Calculations on Bi2IrO6 in #148 with r2SCAN yield a cell volume per atom of 13 A^3/atom.
Calculations on Mn3GeC in #221 (non-spin-polarized) with r2SCAN yield a cell volume per atom of 11 A^3/atom. In experiments on Mn3GeC (I4/mcm), the volume is 11.68 Å³/atom (diffraction).
With r2SCAN, we obtain for RbBeSb in #198 a cell volume per atom of 29 A^3/atom.
With r2SCAN+rVV10, we obtain for Ag2Be2SnS5 in P1 a cell volume per atom of 19 A^3/atom.